Relaxed structures from a DFT study of Re on Pb's site in PbZrO3 (Pbam)

They can include metastable forms and reference structures, such as a clean host or a free molecule. Learned potentials proposed many of the starting structures, and made any amorphous part.

A periodic cell (O96Pb31ReZr32, charge -2, atomic moments summing to 1 μB), relaxed in r2SCAN:
160
Lattice="0 11.8259 -8.2202 0 -11.8259 -8.2202 -11.8314 0 -8.2202" pbc="T T T"
Zr -10.283 -1.412 -22.577
O -8.774 -0.076 -22.479
O -10.562 -1.918 -20.57
O -11.768 0.03 -18.951
O -8.83 -0.119 -18.855
O -5.902 0.002 -18.888
Re -10.192 1.506 -18.766
O -11.807 -5.887 -18.663
O -11.732 2.936 -18.608
O -8.738 3.146 -18.576
Zr -10.391 -7.358 -18.495
Zr -10.332 -1.518 -18.512
Zr -7.49 1.464 -18.496
Zr -10.399 4.503 -18.502
O -9.085 -3.127 -18.304
O -6.131 -2.803 -18.286
O -5.777 2.865 -18.21
Pb -10.642 -10.282 -16.466
O -10.046 -7.037 -16.454
Pb -7.672 -7.446 -16.433
O -7.648 -4.698 -16.447
Pb -10.075 -4.426 -16.385
Pb -7.143 -1.564 -16.428
O -10.576 -1.161 -16.42
O -4.763 -1.183 -16.445
O -7.173 1.122 -16.423
Pb -4.715 1.543 -16.416
O -10.057 4.662 -16.438
O -7.673 7.005 -16.43
Pb -10.079 7.495 -16.41
Pb -7.642 4.476 -16.318
Pb -10.396 1.301 -16.117
O -2.829 3.042 -14.754
O -11.749 -8.929 -14.734
O -5.75 2.836 -14.666
O -8.708 -8.737 -14.635
O -9.07 -3.109 -14.607
O -3.163 -3.119 -14.598
O -6.151 -2.749 -14.58
O -9.072 8.726 -14.636
O -8.635 3.138 -14.526
Zr -7.459 -10.353 -14.371
Zr -10.424 -7.419 -14.376
Zr -4.498 -7.383 -14.367
Zr -7.324 -4.455 -14.371
Zr -4.366 -1.451 -14.387
O -11.787 2.955 -14.448
Zr -10.431 4.439 -14.372
Zr -4.458 4.429 -14.379
Zr -7.321 7.388 -14.38
O -11.783 -5.863 -14.301
O -5.838 -5.841 -14.258
Zr -10.279 -1.5 -14.318
O -2.962 0.003 -14.337
Zr -7.423 1.458 -14.338
Zr -1.481 1.487 -14.322
O -5.931 5.877 -14.283
O -11.759 5.986 -14.208
O -8.852 -5.876 -14.13
O -8.727 -0.147 -14.102
O -0.089 -0.094 -14.142
O -2.901 -5.963 -13.994
O -5.862 0.049 -13.995
O -8.845 5.906 -14.048
O -2.938 5.889 -14.015
O -7.144 -9.959 -12.355
O -10.189 -7.477 -12.377
Pb -10.048 -4.564 -12.399
Pb -7.088 -1.454 -12.38
Pb -1.134 -1.409 -12.401
Pb -7.714 4.421 -12.375
Pb -10.046 7.378 -12.373
Pb -4.767 -10.378 -12.307
O -4.293 -7.748 -12.325
Pb -7.752 -7.456 -12.297
Pb -1.797 -7.385 -12.314
Pb -4.083 -4.409 -12.332
O -7.552 -4.073 -12.326
O -1.62 -4.063 -12.331
O -10.496 -1.887 -12.303
O -4.53 -1.808 -12.33
Pb -4.618 1.432 -12.286
Pb -10.719 1.505 -12.272
O -7.242 1.85 -12.31
O -1.715 1.783 -12.34
O -4.264 4.035 -12.326
O -10.155 4.107 -12.317
Pb -4.086 7.379 -12.284
O -7.535 7.737 -12.345
O -4.566 9.983 -12.334
Pb -7.081 10.37 -12.342
Pb -1.76 4.383 -12.202
O -2.942 -5.919 -10.662
O -11.82 0.006 -10.662
O -2.936 5.888 -10.677
O -8.887 -5.843 -10.613
O -5.892 0.011 -10.63
O -8.833 5.886 -10.628
O -5.911 -5.892 -10.414
O -8.872 0.006 -10.433
O -2.94 0.007 -10.377
O -5.866 5.945 -10.423
O -0.016 5.951 -10.422
Zr -1.569 -10.372 -10.263
Zr -4.515 -7.375 -10.264
Zr -7.334 -4.422 -10.279
Zr -1.424 -4.445 -10.273
Zr -10.29 -1.476 -10.267
Zr -4.367 -1.458 -10.27
Zr -7.436 1.464 -10.277
Zr -1.458 1.456 -10.281
Zr -4.486 4.446 -10.268
Zr -7.345 7.375 -10.289
Zr -1.416 7.41 -10.258
Zr -4.402 10.345 -10.278
O -11.635 2.817 -10.078
O -3.197 8.678 -10.075
O -2.803 -8.754 -10.006
O -3.15 -3.105 -10.034
O -6.078 -2.818 -10.022
O -0.208 -2.803 -9.985
O -5.722 2.834 -10
O -8.691 3.073 -9.994
O -2.747 3.106 -10.006
O -0.18 9.013 -10.009
O -9.01 -3.04 -9.93
O -1.166 -10.699 -8.251
Pb -1.746 -7.476 -8.203
O -4.155 -7.01 -8.226
O -1.78 -4.755 -8.224
Pb -4.176 -4.39 -8.226
Pb -1.211 -1.552 -8.155
Pb -7.135 -1.496 -8.231
O -10.629 -1.134 -8.213
O -4.723 -1.137 -8.213
O -7.09 1.129 -8.211
O -1.169 1.216 -8.208
Pb -4.687 1.528 -8.202
Pb -1.764 4.344 -8.192
O -4.118 4.81 -8.216
O -1.806 7.041 -8.216
Pb -4.186 7.42 -8.216
Pb -1.189 10.389 -8.131
O -5.768 2.871 -6.459
O -3.128 -3.085 -6.43
O -6.103 -2.806 -6.409
O -0.174 -2.832 -6.425
O -2.844 3.042 -6.442
O -0.167 8.972 -6.436
Zr -1.426 -4.468 -6.158
Zr -4.371 -1.469 -6.163
Zr -1.533 1.473 -6.17
Zr -1.41 7.384 -6.169
O -2.93 -0.03 -6.014
O -5.873 0.031 -5.787
O -0.025 -0.045 -5.733
O -1.632 -4.075 -4.109
Pb -1.189 -1.431 -4.082
O -1.374 1.803 -4.092
O -2.941 -0.046 -2.194

A periodic cell (O48Pb15ReZr16, atomic moments summing to 2.8 μB), relaxed in r2SCAN with forces of up to 0.42 eV/Å left:
80
Lattice="-5.9157 0 8.2202 5.9157 0 8.2202 0 11.8259 0" pbc="T T T"
O 0.021 2.942 1.706
O -0.252 9.044 1.891
Zr 1.398 4.417 2.087
O 0.066 5.986 2.134
Zr -1.432 7.366 2.07
Zr -1.47 1.454 2.156
O -0.008 11.821 2.268
Pb 1.813 7.414 4.011
Pb -1.158 10.329 4.029
O -1.745 1.772 4.132
O 1.655 4.298 4.085
Pb -1.814 4.388 4.137
O -1.65 7.776 4.11
O 1.278 9.945 4.11
O 0.074 0.115 5.744
Re 1.524 1.507 5.805
O -2.895 5.855 5.791
O 2.913 0.01 5.863
O 3.03 5.865 5.854
O 0.041 6.037 6.043
O 0.083 2.917 6.108
Zr 1.408 4.583 6.133
O -2.914 11.739 6.137
Zr -1.61 1.464 6.175
O 2.955 2.94 6.193
Zr -1.461 7.421 6.17
Zr -4.402 10.326 6.192
Zr 1.486 10.256 6.165
O -3.215 8.668 6.36
O 2.734 8.698 6.364
O -0.257 9.1 6.36
O -2.863 3.034 6.523
O 4.618 1.145 8.194
O -1.14 1.163 8.233
O -4.153 4.836 8.222
O 1.742 4.752 8.203
O -1.783 7.131 8.219
O 4.126 7.075 8.229
Pb 1.738 7.385 8.247
O -4.728 10.593 8.24
O 1.194 10.653 8.216
Pb -4.737 1.556 8.296
Pb -1.804 4.375 8.292
Pb -4.212 7.431 8.279
Pb -1.27 10.412 8.286
Pb 4.714 10.357 8.329
Pb 4.158 4.36 8.355
Pb 1.357 1.345 8.649
O -2.913 2.99 9.952
O 3.072 3.051 10.005
O 0.021 2.98 10.115
O -3.218 8.669 10.129
O 2.712 8.66 10.07
O -0.255 9.085 10.104
Zr -1.559 1.482 10.304
Zr 1.403 4.446 10.29
Zr -1.411 7.379 10.262
Zr 1.539 10.315 10.297
Zr -4.379 10.408 10.315
O -2.821 11.691 10.331
O 0.128 6.048 10.409
O 3.031 11.713 10.381
O -2.844 5.829 10.543
O 0.039 0.023 10.643
O 3.04 5.832 10.625
Pb 1.218 1.467 12.288
O -1.269 1.829 12.316
Pb -1.82 4.459 12.337
O -1.642 7.715 12.329
O 1.335 9.986 12.341
Pb -1.155 10.316 12.274
O 1.654 4.061 12.351
Pb 1.781 7.382 12.36
O 0.04 0.025 14.039
O 0.066 5.986 14.221
Zr -1.418 1.449 14.37
Zr 1.42 4.472 14.407
Zr -1.412 7.394 14.398
O -0.227 9.036 14.59
O 0.098 2.895 14.676

A periodic cell (O96Pb31ReZr32, atomic moments summing to 2.8 μB), relaxed in r2SCAN with forces of up to 0.11 eV/Å left:
160
Lattice="0 11.8259 -8.2202 0 -11.8259 -8.2202 -11.8314 0 -8.2202" pbc="T T T"
Zr -10.285 -1.407 -22.565
O -10.56 -1.894 -20.548
O -11.769 0.09 -18.957
O -5.885 0.001 -18.877
Re -10.304 1.487 -18.925
O -8.885 0.013 -18.828
O -11.794 -5.872 -18.651
O -11.725 2.901 -18.614
Zr -10.393 -7.36 -18.497
Zr -10.305 -1.572 -18.498
Zr -7.268 1.474 -18.488
O -8.861 2.902 -18.544
Zr -10.402 4.564 -18.518
O -9.041 -3.08 -18.274
O -6.123 -2.806 -18.284
O -5.806 2.91 -18.184
Pb -10.656 -10.278 -16.465
O -1.167 1.114 -16.474
O -10.056 4.623 -16.453
Pb -7.678 -7.454 -16.429
O -10.046 -7.051 -16.443
O -7.655 -4.713 -16.439
Pb -10.079 -4.496 -16.364
Pb -7.12 -1.563 -16.438
O -4.753 -1.193 -16.449
O -10.6 -1.112 -16.436
O -7.229 1.135 -16.444
O -7.667 7.036 -16.425
Pb -10.078 7.517 -16.383
Pb -4.541 1.55 -16.286
Pb -7.632 4.5 -16.314
Pb -10.481 1.338 -16.109
O -2.877 2.98 -14.818
O -11.78 -8.914 -14.718
O -5.729 2.826 -14.652
O -8.702 -8.737 -14.61
O -9.101 -3.155 -14.558
O -3.153 -3.115 -14.587
O -6.138 -2.773 -14.594
O -9.075 8.73 -14.617
O -11.763 2.931 -14.463
O -8.632 3.145 -14.51
Zr -7.466 -10.361 -14.356
Zr -10.429 -7.428 -14.361
Zr -4.485 -7.377 -14.367
Zr -7.308 -4.461 -14.38
Zr -4.369 -1.468 -14.389
O -2.991 0.026 -14.397
Zr -7.428 1.453 -14.374
Zr -10.43 4.441 -14.384
Zr -4.451 4.445 -14.374
Zr -7.317 7.387 -14.371
O -11.733 -5.825 -14.304
Zr -10.287 -1.503 -14.336
Zr -1.47 1.479 -14.304
O -5.935 5.868 -14.3
O -8.763 11.734 -14.253
O -5.851 -5.869 -14.228
O -8.793 -0.096 -14.155
O -0.098 -0.096 -14.151
O -11.77 5.974 -14.211
O -8.825 -5.918 -14.121
O -8.853 5.914 -14.07
O -2.89 -5.972 -13.992
O -11.817 -0.008 -13.999
O -5.885 0.032 -14.026
O -2.891 5.844 -14.023
Pb -4.702 -10.37 -12.445
O -7.106 -9.962 -12.351
O -10.172 -7.507 -12.36
Pb -7.746 -7.411 -12.374
Pb -10.018 -4.463 -12.439
Pb -1.128 -1.462 -12.39
Pb -7.723 4.381 -12.379
Pb -10.048 7.34 -12.398
Pb -7.064 10.32 -12.387
O -4.275 -7.77 -12.322
Pb -1.775 -7.365 -12.335
Pb -4.087 -4.403 -12.302
O -7.567 -4.11 -12.322
O -1.603 -4.056 -12.326
O -10.504 -1.887 -12.314
O -4.556 -1.8 -12.333
Pb -7.076 -1.453 -12.348
Pb -10.702 1.497 -12.273
Pb -4.692 1.464 -12.316
O -7.234 1.838 -12.314
O -1.758 1.776 -12.336
O -4.26 4.043 -12.327
O -10.162 4.126 -12.319
Pb -4.08 7.405 -12.274
O -7.539 7.736 -12.339
O -4.578 9.988 -12.335
Pb -1.758 4.435 -12.216
O -2.907 -5.94 -10.661
O -11.8 0.013 -10.663
O -2.917 5.873 -10.676
O -8.796 -5.976 -10.552
O -5.902 0.005 -10.629
O -8.852 5.911 -10.61
O -5.842 -5.842 -10.416
O -8.863 -0.012 -10.434
O -0.018 5.942 -10.405
O -5.849 5.962 -10.409
Zr -1.566 -10.374 -10.274
Zr -4.49 -7.365 -10.273
Zr -7.327 -4.435 -10.275
Zr -1.416 -4.446 -10.272
Zr -10.289 -1.482 -10.26
Zr -4.388 -1.481 -10.267
O -2.936 -0.033 -10.324
Zr -7.445 1.462 -10.271
Zr -1.581 1.471 -10.293
Zr -4.496 4.45 -10.266
Zr -7.336 7.365 -10.286
Zr -1.422 7.424 -10.25
Zr -4.386 10.343 -10.274
O -3.177 -3.138 -10.081
O -11.651 2.825 -10.071
O -3.208 8.655 -10.1
O -2.827 -8.786 -9.967
O -9.05 -3.096 -9.983
O -6.111 -2.806 -10.05
O -0.211 -2.762 -10.011
O -5.729 2.836 -10.012
O -8.696 3.077 -10.016
O -2.773 3.102 -9.968
O -0.205 9.036 -10.047
Pb -1.745 -7.486 -8.207
O -4.149 -6.985 -8.227
O -1.781 -4.728 -8.228
Pb -4.181 -4.412 -8.236
Pb -7.144 -1.489 -8.215
Pb -1.222 -1.529 -8.16
O -10.619 -1.167 -8.211
O -4.739 -1.178 -8.215
O -7.101 1.139 -8.204
O -1.087 1.208 -8.225
Pb -4.713 1.519 -8.198
Pb -1.762 4.381 -8.175
O -4.124 4.823 -8.211
O -1.802 7.056 -8.215
Pb -4.193 7.419 -8.213
Pb -1.198 10.405 -8.108
O -3.138 -3.112 -6.394
O -6.129 -2.783 -6.361
O -0.181 -2.818 -6.43
O -5.734 2.841 -6.423
O -2.828 3.043 -6.448
O -0.158 8.976 -6.398
Zr -1.419 -4.462 -6.163
Zr -4.365 -1.489 -6.175
Zr -1.536 1.472 -6.171
Zr -1.414 7.391 -6.165
O -2.939 -0.022 -6.047
O -5.865 0.027 -5.81
O -1.62 -4.086 -4.11
Pb -1.167 -1.457 -4.06
O -1.382 1.789 -4.105
O -2.908 -0.078 -2.192

A periodic cell (O48Pb15ReZr16, charge +5), relaxed in HSE06 with forces of up to 0.13 eV/Å left:
80
Lattice="-5.9157 0 8.2202 5.9157 0 8.2202 0 11.8259 0" pbc="T T T"
Zr -1.4 7.378 2.025
O -0.235 9.081 2.022
O -0.064 5.854 2.434
O 0.236 0.431 2.725
O 0.352 3 2.824
O 2.263 1.538 4.137
Re 0.583 1.609 4.113
O -1.513 1.694 4.104
Pb -1.427 4.61 4.107
Pb 1.719 7.433 4.108
O -1.724 7.759 4.105
Pb -1.163 10.062 4.105
O 1.414 10.071 4.104
O 0.324 2.982 5.428
O 0.224 0.416 5.49
O -0.066 5.853 5.774
O -3.05 6.019 5.832
O 2.822 5.989 5.812
Zr 4.293 1.491 6.11
Zr -4.387 4.47 6.131
Zr 1.593 10.355 6.149
Zr -1.747 1.479 6.181
Zr -1.403 7.377 6.185
O -0.238 9.082 6.187
Zr -4.439 10.35 6.177
O -2.934 11.775 6.224
O -2.941 3.03 6.295
O 3.131 3.188 6.331
Zr 1.54 4.545 6.3
O 3.131 11.683 6.253
O -3.157 8.787 6.394
O 2.762 8.779 6.446
Pb -4.776 1.388 7.919
Pb 4.606 4.347 7.862
O -1.173 1.417 8.131
Pb -4.104 7.523 8.139
Pb 4.596 10.293 8.137
O -4.525 4.702 8.23
O 1.392 4.711 8.201
O -1.726 7.17 8.208
O 4.189 7.171 8.221
O 1.082 10.639 8.162
O 4.745 1.42 8.301
Pb 1.812 7.522 8.291
Pb -1.316 10.293 8.286
O -4.834 10.643 8.267
Pb 1.142 1.385 8.506
Pb -1.306 4.35 8.572
O 0.017 3.01 10.009
O -3.149 8.783 9.98
O 2.76 8.786 10.041
O 2.979 3.029 10.131
O -2.779 3.19 10.108
Zr -4.37 4.55 10.133
O -0.257 9.071 10.165
O -2.788 11.69 10.188
O 2.983 11.771 10.201
Zr -1.616 1.49 10.312
Zr 4.165 1.472 10.25
Zr 1.532 4.468 10.3
O -0.197 5.813 10.346
Zr -1.465 7.389 10.282
Zr 1.475 10.347 10.254
Zr -4.32 10.355 10.279
O 0.151 0.25 10.353
O -3.092 5.994 10.617
O 2.868 6.017 10.6
Pb 1.156 1.391 12.326
O -1.109 1.784 12.323
O 1.214 4.243 12.324
Pb -1.193 4.395 12.325
Pb 1.842 7.377 12.323
O -1.702 7.8 12.325
Pb -1.206 10.164 12.326
O 1.276 10.291 12.325
O 0.148 0.253 14.296
O -0.196 5.816 14.303
Zr -1.466 7.387 14.368
O -0.258 9.072 14.484
O 0.01 3.012 14.636

A periodic cell (O48Pb15ReZr16, charge +4, net moment 1 μB), relaxed in HSE06 with forces of up to 0.36 eV/Å left:
80
Lattice="-5.9157 0 8.2202 5.9157 0 8.2202 0 11.8259 0" pbc="T T T"
Zr -1.4 7.384 2.044
O -0.227 9.073 2.028
O -0.066 5.854 2.427
O 0.194 0.373 2.641
O 0.309 2.991 2.756
O 2.26 1.49 4.144
Re 0.582 1.608 4.112
O -1.499 1.668 4.105
Pb -1.383 4.538 4.103
Pb 1.708 7.455 4.108
O -1.743 7.761 4.106
Pb -1.147 10.129 4.107
O 1.44 10.066 4.104
O 0.289 2.982 5.48
O 0.183 0.357 5.573
O -0.067 5.855 5.782
O 2.815 5.99 5.822
O -3.068 6.036 5.859
Zr 4.289 1.493 6.1
Zr -4.353 4.455 6.139
Zr 1.554 10.407 6.14
Zr -1.682 1.46 6.192
Zr -1.403 7.381 6.166
O -0.232 9.074 6.184
Zr -4.434 10.356 6.174
O -2.923 11.779 6.228
O -2.903 3.033 6.27
O 3.13 3.19 6.323
Zr 1.526 4.528 6.291
O 3.148 11.677 6.276
O -3.155 8.8 6.41
O 2.752 8.8 6.45
Pb -4.772 1.383 7.933
Pb 4.609 4.343 7.851
Pb 4.569 10.283 8.113
O -1.176 1.426 8.165
O -4.545 4.678 8.233
O 1.373 4.688 8.198
O -1.719 7.186 8.205
O 4.196 7.187 8.225
Pb -4.103 7.543 8.157
O 1.078 10.639 8.177
O 4.738 1.431 8.265
Pb 1.813 7.543 8.274
Pb -1.34 10.281 8.31
O -4.84 10.644 8.253
Pb 1.148 1.379 8.491
Pb -1.303 4.348 8.583
O 0.025 3.018 10.024
O -3.16 8.806 9.976
O 2.762 8.798 10.024
O -2.78 3.191 10.116
Zr -4.386 4.53 10.141
Zr 4.234 1.456 10.239
O 3.021 3.036 10.16
O -0.263 9.073 10.181
O -2.772 11.687 10.167
O 2.996 11.777 10.2
Zr -1.617 1.493 10.32
Zr 1.566 4.454 10.292
Zr -1.482 7.388 10.277
Zr -4.36 10.409 10.288
Zr 1.482 10.354 10.258
O 0.16 0.257 10.361
O -0.206 5.812 10.352
O -3.101 5.995 10.605
O 2.85 6.035 10.574
Pb 1.165 1.39 12.327
O -1.101 1.79 12.322
O 1.225 4.263 12.324
Pb -1.183 4.401 12.326
Pb 1.848 7.355 12.324
O -1.716 7.799 12.325
Pb -1.22 10.162 12.324
O 1.285 10.293 12.325
O 0.155 0.259 14.286
O -0.203 5.815 14.296
Zr -1.483 7.386 14.374
O -0.265 9.074 14.469
O 0.015 3.021 14.619

A periodic cell (O48Pb15ReZr16, charge +3, net moment 2 μB), relaxed in HSE06:
80
Lattice="-5.9157 0 8.2202 5.9157 0 8.2202 0 11.8259 0" pbc="T T T"
Zr 1.458 4.419 2.042
Zr -1.386 7.368 2.026
O -0.263 9.124 1.956
O 0.037 2.908 2.293
O 0.067 5.943 2.275
O 0.317 0.45 2.746
O -1.479 1.775 4.107
Re 0.461 1.892 4.106
O 1.644 3.4 4.106
Pb -1.819 4.587 4.102
Pb 1.752 7.41 4.109
O -1.654 7.715 4.108
O 1.358 9.99 4.107
Pb -1.119 10.154 4.109
O 0.323 0.453 5.471
O 2.959 5.788 5.673
O 0.03 2.913 5.915
O -2.909 5.866 5.866
O 0.073 5.946 5.933
Zr 4.361 1.476 6.14
Zr 1.591 10.409 6.11
O 3.169 11.656 6.12
Zr -1.601 1.46 6.246
Zr 1.46 4.417 6.17
Zr -1.381 7.364 6.19
Zr -4.364 10.349 6.177
O -2.837 11.714 6.158
O -0.268 9.126 6.26
O -3.183 8.675 6.36
O 2.717 8.721 6.372
O -2.879 2.98 6.474
O 3.094 3.015 6.52
Pb -4.695 1.418 7.997
O -1.106 1.209 8.189
O 4.806 1.19 8.247
Pb -1.82 4.34 8.215
Pb 4.096 4.336 8.207
O 1.683 4.713 8.171
O -1.772 7.109 8.238
O 4.152 7.119 8.194
Pb -4.137 7.488 8.198
Pb 1.782 7.502 8.242
Pb 4.677 10.266 8.152
O 1.149 10.662 8.163
O -4.22 4.725 8.263
Pb -1.231 10.276 8.291
O -4.767 10.649 8.266
Pb 1.229 1.421 8.433
O -2.804 3.035 9.927
O 3.05 2.99 9.96
O 0.151 2.853 10.1
O -3.191 8.723 10.062
O 2.751 8.697 10.055
O -0.194 8.994 10.087
Zr 4.314 1.458 10.188
Zr -1.559 1.471 10.292
Zr 1.396 4.467 10.278
Zr -1.435 7.394 10.299
Zr 1.544 10.344 10.265
Zr -4.324 10.405 10.323
O -2.766 11.672 10.296
O 3.055 11.733 10.283
O 0.137 0.086 10.513
O -0.067 5.883 10.484
O 2.998 5.873 10.563
O -2.97 5.794 10.772
Pb 1.116 1.499 12.302
O -1.301 1.707 12.328
O 1.617 4.135 12.328
Pb -1.579 4.553 12.304
O -1.66 7.767 12.327
O 1.373 10.057 12.329
Pb 1.836 7.467 12.354
Pb -1.119 10.328 12.364
O 0.151 0.096 14.14
O -0.037 5.91 14.175
Zr 1.394 4.46 14.372
Zr -1.437 7.384 14.355
O -0.218 9.018 14.538
O 0.126 2.873 14.586

A periodic cell (O48Pb15ReZr16, charge +2, net moment 3 μB), relaxed in HSE06 with forces of up to 0.22 eV/Å left:
80
Lattice="-5.9157 0 8.2202 5.9157 0 8.2202 0 11.8259 0" pbc="T T T"
O 0.401 2.549 1.923
O -0.112 8.991 1.868
Zr -1.402 7.38 2.042
Zr 1.462 4.427 2.066
Zr 1.492 10.351 2.118
O -0.086 5.776 2.251
O -0.095 0.017 2.585
Re 0.786 1.485 3.6
O -1.119 1.971 4.027
Pb -1.781 4.529 4.019
O 1.421 3.487 4.125
O -1.646 7.702 4.106
O 1.372 9.934 4.117
Pb 1.788 7.406 4.247
Pb -1.198 10.23 4.219
O 0.418 0.391 5.397
O 2.981 5.809 5.757
O -2.922 5.893 5.869
O 0.07 5.929 5.929
O -2.671 11.699 5.984
Zr -1.429 1.536 6.136
Zr 1.44 4.337 6.095
Zr 1.602 10.457 6.1
O 3.237 11.63 6.119
Zr 4.38 1.495 6.15
Zr -1.366 7.345 6.172
Zr -4.275 10.447 6.166
O -2.809 2.983 6.285
O -3.181 8.69 6.338
O -0.27 9.128 6.275
O 2.742 8.724 6.362
O 3.061 2.982 6.482
O 0.021 2.984 6.677
Pb -4.675 1.549 8.067
Pb 4.091 4.429 8.132
Pb 4.728 10.28 8.104
O 1.138 10.668 8.142
O -1.284 1.134 8.222
O 4.771 1.203 8.232
Pb -1.707 4.354 8.161
O 1.746 4.723 8.196
O -1.76 7.116 8.218
O 4.169 7.093 8.207
Pb -4.106 7.543 8.177
Pb 1.797 7.528 8.244
O -4.635 10.68 8.247
Pb 1.148 1.596 8.286
O -4.227 4.579 8.26
Pb -1.178 10.275 8.261
O 2.847 8.829 9.987
O -3.054 8.882 10.037
O -0.077 8.874 10.019
O 0.202 2.783 10.106
O 3.173 3.139 10.074
O -2.617 3.23 10.108
Zr 4.259 1.457 10.176
Zr 1.412 4.505 10.245
O 2.839 0.09 10.34
Zr -1.627 1.452 10.316
Zr -1.441 7.422 10.292
Zr 1.496 10.36 10.264
O -0.176 5.784 10.42
O -0.192 11.711 10.52
O 2.896 5.977 10.583
O -3.069 5.899 10.739
O -3.448 0.486 10.811
Pb -1.619 4.493 12.131
Pb 1.116 1.621 12.267
O -1.25 1.785 12.337
O 1.559 4.139 12.311
O -1.622 7.717 12.332
O 1.379 10.067 12.324
Pb 1.829 7.446 12.44
Pb -1.087 10.354 12.507
O 0.144 0.056 14.114
O 0.053 5.963 14.251
Zr 1.432 4.458 14.376
Zr -1.415 7.352 14.362
O 0.144 2.864 14.57
O -0.194 9.033 14.563

A periodic cell (O48Pb15ReZr16, charge +1, net moment 2 μB), relaxed in HSE06 with forces of up to 0.16 eV/Å left:
80
Lattice="-5.9157 0 8.2202 5.9157 0 8.2202 0 11.8259 0" pbc="T T T"
O 0.38 2.619 1.85
O -0.1 8.956 1.834
Zr 1.447 4.455 2.072
Zr -1.411 7.398 2.053
Zr 1.496 10.349 2.123
O -0.097 5.797 2.243
O -0.137 11.733 2.542
Re 0.633 1.498 3.544
Pb -1.808 4.529 4.032
O -1.255 2 4.105
O 1.348 3.603 4.105
O -1.653 7.698 4.114
O 1.386 9.928 4.119
Pb 1.778 7.424 4.258
Pb -1.22 10.281 4.264
O 0.268 0.291 5.426
O 2.969 5.821 5.763
O -2.937 5.907 5.877
O 0.057 5.937 5.947
O -2.715 11.704 6.011
Zr 1.423 4.336 6.078
Zr 1.57 10.469 6.1
O 3.193 11.641 6.112
Zr -1.45 1.533 6.175
Zr 4.357 1.492 6.151
Zr -1.383 7.348 6.176
Zr -4.308 10.438 6.179
O -3.2 8.692 6.343
O -0.285 9.13 6.296
O -2.836 3 6.361
O 2.707 8.716 6.361
O 3.039 2.993 6.479
O 0.025 2.968 6.678
Pb -4.701 1.545 8.041
Pb 4.076 4.402 8.149
O 4.75 1.185 8.219
Pb -1.726 4.356 8.17
O 1.737 4.733 8.202
O -1.763 7.123 8.229
O 4.147 7.104 8.211
Pb -4.124 7.526 8.194
Pb 1.789 7.532 8.249
Pb 4.723 10.304 8.151
O -4.664 10.663 8.245
O 1.133 10.668 8.158
O -1.29 1.13 8.257
Pb 1.153 1.605 8.333
O -4.211 4.652 8.257
Pb -1.178 10.268 8.278
O 2.84 8.844 9.992
O -3.055 8.862 10.027
O -0.093 8.897 10.035
O 0.21 2.79 10.13
O -2.627 3.241 10.125
O 3.172 3.154 10.072
Zr 4.334 1.473 10.221
Zr 1.419 4.51 10.245
Zr -1.676 1.441 10.328
Zr -1.443 7.427 10.302
Zr 1.515 10.388 10.273
O 2.833 0.111 10.377
O -0.171 5.796 10.449
O -0.165 11.751 10.549
O 2.879 5.995 10.588
O -3.443 0.43 10.707
O -3.057 5.916 10.741
Pb -1.622 4.49 12.12
Pb 1.098 1.597 12.211
O -1.275 1.785 12.338
O 1.569 4.14 12.323
O -1.636 7.734 12.342
O 1.364 10.07 12.332
Pb 1.825 7.443 12.447
Pb -1.098 10.334 12.513
O 0.115 0.059 14.113
O 0.05 5.982 14.252
Zr 1.417 4.457 14.384
Zr -1.432 7.354 14.377
O 0.111 2.889 14.597
O -0.225 9.047 14.555

A periodic cell (O48Pb15ReZr16, net moment 3 μB), relaxed in HSE06:
80
Lattice="-5.9157 0 8.2202 5.9157 0 8.2202 0 11.8259 0" pbc="T T T"
O -0.043 8.805 1.746
Zr -1.402 7.363 2.043
O 0.291 2.669 2.079
O -0.25 11.532 2.119
O -0.14 5.724 2.258
O -1.295 1.366 4.1
Re 0.357 2.544 4.097
O 1.745 3.981 4.1
Pb -1.636 4.592 4.1
Pb 1.877 7.452 4.131
O -1.688 7.636 4.101
O 1.256 10.1 4.1
Pb -1.096 10.488 4.107
O 2.853 5.958 5.806
O -0.128 5.732 5.931
O -3.148 6.063 5.968
O 2.942 0.028 6.071
Zr 4.343 1.478 6.131
O 0.281 2.678 6.114
Zr -4.396 10.346 6.149
Zr 1.574 10.394 6.15
O -0.239 11.542 6.086
O -3.107 0.124 6.18
Zr -1.565 1.415 6.223
Zr 1.506 4.485 6.188
Zr -1.401 7.355 6.162
O -2.708 3.12 6.284
O 2.829 8.774 6.335
O 3.223 3.159 6.401
O -0.053 8.812 6.451
O -2.992 8.866 6.452
Pb -1.151 10.277 8.019
Pb -4.678 1.433 8.094
O -1.172 1.314 8.232
O 4.744 1.296 8.193
Pb -1.734 4.381 8.201
Pb 4.182 4.377 8.218
O -4.191 4.611 8.23
O 1.711 4.625 8.196
O -1.74 7.023 8.22
O 4.172 7.038 8.204
Pb -4.104 7.526 8.151
O 1.224 10.65 8.219
O -4.7 10.651 8.203
Pb 1.243 1.434 8.324
Pb 1.812 7.52 8.289
Pb 4.764 10.277 8.396
O -0.018 8.837 10.04
O 2.931 8.877 9.978
O 0.287 2.711 10.118
O 3.216 3.128 10.129
O -2.662 3.185 10.056
O -3.074 8.786 10.057
O 2.789 0.142 10.249
Zr 4.35 1.409 10.199
Zr -4.417 4.491 10.234
O -2.996 0.043 10.34
Zr -1.576 1.466 10.29
Zr 1.416 4.449 10.283
Zr -1.406 7.393 10.257
Zr 1.513 10.344 10.276
Zr -4.347 10.39 10.273
O -0.178 5.737 10.376
O 2.75 6.078 10.447
O -3.071 5.963 10.622
O -0.085 11.749 10.63
Pb 1.124 1.576 12.303
O -1.29 1.838 12.321
O 1.439 4.173 12.32
Pb -1.661 4.45 12.275
Pb 1.827 7.337 12.331
O -1.636 7.648 12.321
O 1.376 10.03 12.322
Pb -1.125 10.427 12.344
O -0.074 11.755 14.018
O -0.152 5.76 14.276
Zr 1.413 4.444 14.358
Zr -1.398 7.383 14.388
O 0.266 2.725 14.542
O -0.033 8.854 14.591
